DFT results

δ′-Ti2N (I41/amd), +0.75% biaxial strain in the (001) plane by PET-OMat-S (machine-learned potential) → energy difference ΔE with respect to the unstrained lattice 2.039 meV per atom, average in-plane normal stress (+ tensile, − compressive) 3.341 GPa
rock-salt VC by GFN1-xTB (tight binding) (remark: without LO-TO splitting) → highest Γ-point phonon frequency 429 cm⁻¹
AsI3 (No. 148), at a pressure of 4 GPa by rev-vdW-DF2 → theoretical band-gap energy 1.7 eV; vs measured: AsI3 (R-3) at ambient pressure: band gap = 2.54 eV (single crystal, linear extrapolation to 0 K)
Cr2O3 (R-3c) by PBEsol → V/N 9 Å³ per atom; vs measured: volume = 9.62 Å³/atom (diffraction)
NbOsO4 (No. 65), uniaxial [100] strain of +2%, laterally clamped by PBE → theoretical band-gap energy 0.0 eV
Ga2TeS (No. 166) by LDA → N(E) within ~0.2 eV of EF 0.438 states/eV per atom, avg. Fermi velocity vF 8.274 10⁵ m/s
MgSiO3 (No. 8) by SevenNet-l3i5+D3(BJ) (machine-learned potential) → V/N 10 Å³ per atom; vs measured: MgSiO3 (Pbca): volume = 10.42 Å³/atom (diffraction)
MgHgZn2 (No. 225) by PET-OMat-S (machine-learned potential) → ΔHf 0.1 eV/atom
PbSe (No. 225), constrained to the PbS lattice by LDA → longitudinal sound velocity vl (polycrystalline) 3.917 km/s, polycrystalline transverse sound velocity 2.046 km/s, elastic-constant Debye temperature TD 232.5 K; vs measured: unstrained PbSe (Fm-3m): longitudinal speed of sound = 3200 m/s (300 K, ultrasonic pulse-echo), transverse speed of sound = 1750 m/s (300 K, ultrasonic pulse-echo); unstrained PbSe (rock salt, Fm-3m): Debye temperature = 153 K (ceramic, calorimetric, low-temperature heat capacity)
FeCo2Si6 (No. 164) by SevenNet-l3i5 (machine-learned potential) → G_VRH 23.31 GPa, modulus of elasticity (Hill average) 67.07 GPa, C11 224.2 GPa, C12 166.2 GPa, C13 154.8 GPa, C33 242.5 GPa
Na2O (No. 62), +3% uniaxial deformation along [100] by PET-OMAD-S (machine-learned potential) → V/N 13 Å³ per atom; vs measured: unstrained Na2O (Fm-3m): volume = 14.25 Å³/atom (diffraction)
Sr2RuTaO6 (No. 123) by HSE06 → theoretical band-gap energy 0.0 eV
In2YAlN4 (No. 156) by HSE06@PBE → theoretical smallest direct gap 1.596 eV
Sn2Si4CGe5 (No. 8) by PBEsol → N(E) within ~0.4 eV of EF 0.127 states/eV per atom
Sn5Se6Te4 (No. 156) by rev-vdW-DF2 → N(E) within ~0.4 eV of EF 0.396 states/eV per atom
BaCd2P2 (P-3m1), +1% biaxial strain in the (11-20) plane by PBE → reciprocal of the direction-averaged inverse hole effective mass 0.164 m0, energy difference ΔE with respect to the unstrained lattice 1.640 meV per atom, average in-plane normal stress (+ tensile, − compressive) 1.037 GPa